Calculations on Al5GaP5As (P1) with PET-OMAD-S+D3(BJ) (machine-learned potential) yield a volume of 20.2 Å³/atom.

With revPBE0, we obtain for InGaAl5P7 (R3m) (+2% biaxial strain in the (0001) plane) a volume of 22.1 Å³/atom.

With r2SCAN meta-GGA, we obtain for Ga4P3Bi (I-42m) a volume of 22.6 Å³/atom.

With PET-OMAD-S (machine-learned potential), we obtain for Pd2In3 (P-3m1) a volume of 19.6 Å³/atom.

Calculations on MgZrCo2 (Fm-3m) ((110) plane strained biaxially by +3%) with EAM (force field) yield a volume of 16.5 Å³/atom.

In experiments on unstrained MnFe2Si (Fm-3m), the volume is 10.92 Å³/atom (diffraction). With DFT-LDA, we obtain for L21 MnFe2Si ((001) plane strained biaxially by -1.5%) a volume of 10.2 Å³/atom.

With MACE-MPA-0 (machine-learned potential), we obtain for AlGa2NAs2 (Imm2) (remark: doubtful: it relaxed to a cell whose proportions differ from the given one's by over 8%) a volume of 18.5 Å³/atom.

Calculations on Zr5Ni3 (P4/mmm) with DFT (PBEsol) yield a volume of 17.4 Å³/atom.

Calculations on LuAlH6 (R-3m) with rev-vdW-DF2 yield a volume of 8.0 Å³/atom.

Calculations on RuCoIr6 (P4/mmm) with r2SCAN meta-GGA yield a volume of 13.7 Å³/atom.

Calculations on BiSb3S6 (C2/c) with DFT (PBEsol) yield a volume of 22.9 Å³/atom.

Calculations on CoRuNi2Cu8 (I4/mmm) with DFT (PBEsol) yield a volume of 11.3 Å³/atom.

Calculations on GdLa2O4Cl (P4/mmm) with r2SCAN meta-GGA yield a volume of 18.5 Å³/atom.

With mBEEF, we obtain for ordered Sr0.25Ca0.75Mg (P4/mmm) a volume of 32.7 Å³/atom.

Calculations on Mo2GaC MAX phase (P63/mmc) (+1.5% uniaxial strain along [11-20]) with DFT (PBEsol) yield a volume of 13.1 Å³/atom.

Calculations on ordered CoSbSe0.25S0.75 (R3) with SevenNet-0 (machine-learned potential) yield a volume of 17.1 Å³/atom.

Calculations on La2AlLuO6 (Pm) with MACE-MPA-0 (machine-learned potential) yield a volume of 17.0 Å³/atom.

Calculations on ilmenite CdSnO3 (R-3) (uniaxial strain ∥ [1-100]: +2.4%) with r2SCAN+D3(BJ)-ATM yield a volume of 13.0 Å³/atom.

Calculations on Fe2NiAl3 (P4/mmm) with r2SCAN meta-GGA yield a volume of 11.6 Å³/atom.

Calculations on Ni2Cu2Al3 (I4mm) ((001) plane strained biaxially by -2.4%) with r2SCAN meta-GGA yield a volume of 11.9 Å³/atom.

Calculations on MgHgZnTe3 (Imm2) with DFT (PBEsol) yield a volume of 31.9 Å³/atom.

Calculations on FeIr3 (Pm-3m) with TM (remark: not the ground state; doubtful) yield a volume of 13.2 Å³/atom.

Calculations on W2Ir3Ru3 (P-3m1) with MACE-MPA-0 (machine-learned potential) yield a volume of 14.6 Å³/atom.

Calculations on La3Cu3Sb4 (I-43d) ((110) plane strained biaxially by -1.5%) with PET-OMat-S (machine-learned potential) yield a volume of 23.7 Å³/atom.